Simulation summary

HgMgSe2Te2Zn2 [P1]
functional: hybrid DFT (HSE06)
theoretical energy band gap: 1.69 eV

Ag6AlCo [P4/mmm]
functional: PET-OMat-S (machine-learned potential)
remark: not the ground state
elastic stiffness coefficient c44: 45.87 GPa
highest Gamma-point phonon wavenumber of the calculated cell: 192.8 cm^-1
isotropic Poisson ratio (VRH): 0.370
polycrystalline longitudinal sound velocity: 3.817 km/s
S-wave velocity of the polycrystalline material: 1.735 km/s
θD^el: 227.7 K

Ag2Cl4Zn [Aem2]
functional: CAM-B3LYP
theoretical energy band gap: 6.10 eV

CaFeO6Te [P312], ferromagnetic alignment
functional: DFT-PBEsol
maximum spin magnetic moment on a single atom: 1.680 μ_B

LiO6OsSc2 [P21/c], +1.5% biaxial strain in (001), no Poisson relaxation
functional: hybrid DFT (HSE06)
maximum spin magnetic moment on a single atom: 2.215 μ_B

Al3Co2Cu2 [I4/mmm], at 3 GPa
functional: DFT-PBEsol
remark: doubtful: two programs disagree under PBEsol
density of states within about 0.2 eV of the Fermi energy: 0.634 states/eV per atom

C7H10O5 [P1]
functional: DFT (r2SCAN)
remark: doubtful: it includes the strain energy of another functional's geometry
enthalpy of formation: -0.52 eV/atom

Co2Mn4PbSi [P-4m2]
functional: DFT-PBEsol
remark: doubtful
enthalpy of formation: -0.01 eV/atom

Li2MnSe4Si [I-42m]
functional: MS2
total magnetic moment per atom: 0.62 μ_B/atom

Al3Ti2 [I4/mmm]
functional: EAM (force field)
remark: doubtful: it relaxed to a cell whose proportions differ from the given one's by over 8%
volume per atom: 17.3 Å3/atom

half-Heusler DyNiSb
functional: DFT-PBEsol
volume per atom: 20.6 Å3/atom
experiment: volume 20.92 Å³/atom (diffraction)

ZrNbMn4 [F-43m], spins parallel
functional: DFT (r2SCAN)
total magnetic moment per atom: 0.93 μ_B/atom

MgCd5S4Te2 [P3m1]
functional: hybrid DFT (HSE06)
theoretical energy band gap: 0.80 eV

CMn3N2Ti9 [P-3m1]
functional: hybrid DFT (HSE06)
enthalpy of formation: -0.71 eV/atom

GeHg2Te4 [I-4]
functional: DFT-PBEsol
enthalpy of formation: -0.09 eV/atom

C3Ge3Si4 [Cm], at p = 8 GPa
functional: DFT (r2SCAN)
remark: doubtful: the cell's symmetry or starting geometry may have kept it from a lower structure
density of states within about 0.2 eV of the Fermi energy: 0.131 states/eV per atom

C6N6O3 [P21], at p = 4 GPa
functional: r²SCAN+D3(BJ)
a: 5.170 Å
lattice parameter b: 7.587 Å
unit-cell parameter c: 8.446 Å
calculated density: 2.115 g/cc
⟨dNN⟩: 1.254 Å
minimum distance from N to its nearest neighbors: 1.150 Å
experiment: C6N6O3 (P21): a = 6.093, b = 7.504, c = 9.297 Å (293 K, on the paper's own axes)

Au2BiNi6SbSn4 [P1]
functional: hybrid DFT (HSE06)
theoretical energy band gap: 0.00 eV

Co10NbW [P312], at p = 1.5 GPa
functional: DFT-PBEsol
volume per atom: 11.1 Å3/atom

AuCl3 [P21/c]
functional: HSEsol
theoretical energy band gap: 2.54 eV

Cd2S5Te3Zn6 [P3m1]
functional: DFT-PBEsol
volume per atom: 23.7 Å3/atom

O4SnSr2 [P42/ncm], +1.2% (001) biaxial strain
functional: DFT (r2SCAN)
strain energy Es: 2.247 meV per atom
direction-averaged in-plane stress σip (positive for tension): 2.175 GPa

BGaNSb [P3m1], at p = 1.5 GPa
functional: rev-vdW-DF2
volume per atom: 15.3 Å3/atom

As2Cr [Pnn2]
functional: hybrid DFT (HSE06)
total magnetic moment per atom: 0.00 μ_B/atom